Ba₂ZrSnO₆ (barium zirconium tin oxide) (P4/mmm), +2.4% biaxial strain in the (001) plane, other dimensions held by mBJ -> effective mass of electrons 0.33 m_e
In2GaAl2As5 (R3m) by HSE06 -> calculated energy gap 1.0 eV
1T-SnSe₂ by optB88-vdW -> elastic tensor component C33 33.80 GPa, elastic tensor component C44 9.95 GPa, Poisson's ratio νH in the Hill approximation 0.276
YAlO₃ (yttrium aluminum oxide) (R-3c), at 4 GPa by HSE06 -> calculated energy gap 6.8 eV
ordered CdTe₀.₇₅Se₀.₂₅ (P-43m), +1% biaxial strain in the (111) plane, other dimensions held by HSE06 -> calculated Eg (direct) 0.962 eV
RbKHg₂F₆ (rubidium potassium mercury fluoride) (P4/mmm) by SevenNet-l3i5 (machine-learned potential) -> lowest ω_opt(Γ) (< 0 if imaginary) -72.15 1/cm
PbLa₂SnO₆ (lead lanthanum tin oxide) (R3) by PBEsol (remark: doubtful: it includes the strain energy of another functional's geometry) -> formation enthalpy -2.4 eV per atom
LiVF₃ (lithium vanadium fluoride) (P6₃/mmc), on the lattice of LiTaF3 by PBEsol -> magnetization M 0.6 μB/atom
trigonal Se (P3₂21), at 6 GPa by PBE+D3(BJ) -> lowest ω_opt(Γ) (< 0 if imaginary) 139.6 1/cm
WSTe, 2D form, +1% biaxial strain in its plane by PBEsol -> strain energy 2.438 meV per atom, mean in-plane stress (σxx + σyy)/2 (negative in compression) 1.409 N/m
orthorhombic MgGeN₂ (Pna2₁) by PBEsol -> effective mass of electrons 0.24 m_e
ordered Cd₀.₅Zn₀.₅O (P-4m2) by PBEsol -> formation enthalpy -1.2 eV per atom
CuRh2Se4 (Fd-3m), at 15 GPa by r2SCAN -> lattice parameter a 9.930 Å, density 7.940 g/cm3, average nearest-neighbor distance 2.307 Å, shortest Rh–neighbor distance in the first coordination shell 2.419 Å, largest Rh–ligand distance in the first coordination shell 2.419 Å, volumetric change -10.60 % [observed: CuRh2Se4 (cubic spinel, Fd-3m) at ambient pressure: a = 10.264 Å (300 K, powder XRD)]
TaMnMoP₃ (tantalum manganese molybdenum phosphide) (R3) by SevenNet-0 (machine-learned potential) (remark: without LO-TO splitting) -> highest Γ-point phonon frequency 336 1/cm
Nb₂VN₃ (niobium vanadium nitride) (Cm), +1% uniaxial strain along [001] by PBE -> electronic DOS in a window of about ±0.2 eV centered on the Fermi energy 0.154 states/eV per atom, strain energy 1.460 meV per atom, σ (uniaxial, tension positive) 4.696 GPa
Ag2AuSn (Pmm2) by PBEsol -> density 12.09 g/cm3, average nearest-neighbor distance 2.912 Å, lattice parameter a 4.797 Å, cell parameter along the b axis 5.975 Å, lattice parameter c 5.093 Å, mean Au-site bond distance (CN = 12) 2.953 Å